* LaNbO4 (I41/a), (101) surface, 9.7 Å film: HSE12s calculated band gap 5.6 eV [experiment: bulk LaNbO4 (monoclinic fergusonite, C2/c): band gap 4.35 eV (powder, UV-vis diffuse reflectance)]
* Ti3AgTe6 (R-3): N12 calculated band gap 0.0 eV
* KLi2AsBr6(11-20) (#148), slab thickness = 6.7 Å: HSE calculated band gap 3.8 eV
* Ca3Mg4(0001) (#176), slab thickness = 8.2 Å: LDA calculated band gap 0.0 eV
* W2RuNi, film with its surfaces parallel to the (100) planes, ~8 Å thick ({110} of the parent tetragonal lattice), outermost Ni replaced by Ir: HSE calculated band gap 0.0 eV
* Na2Sb2Se3S (Pm): GGA-PBEsol calculated band gap 0.7 eV
* MgZn2O3 (#9): HSE calculated band gap 3.2 eV [experiment: MgZn2O3 (alloy, P63mc): band gap 3.99 eV (film, optical transmission)]
* Ta2W3Mo4(11-20) (#164), slab thickness = 4.5 Å: r2SCAN+SOC calculated band gap 0.0 eV
* Y3CuAl5 (#189): LDA calculated band gap 0.0 eV
* SrLa4Pt4, film with its surfaces parallel to the (100) planes, ~10 Å thick, indexed on the ordered crystal's axes, outermost La replaced by Y: HSE calculated band gap 0.0 eV
* N2S3Cl2 (P21), sheet, 2 layers: r2SCAN+D3(BJ) calculated band gap 1.4 eV
* YAgTiS4 (#74): GGA-PBEsol calculated band gap 0.0 eV
* Ta6RhPt5(001) (#71), slab thickness = 11.8 Å: r2SCAN+SOC calculated band gap 0.0 eV
* Ba6MgPbO2 (#225): mBEEF calculated band gap 0.0 eV
* Ti2Pt3Zn2 (R-3m), (0001) surface, 19.9 Å film: HSE calculated band gap 0.0 eV
* IrGeSe (#4): HSE calculated band gap 1.4 eV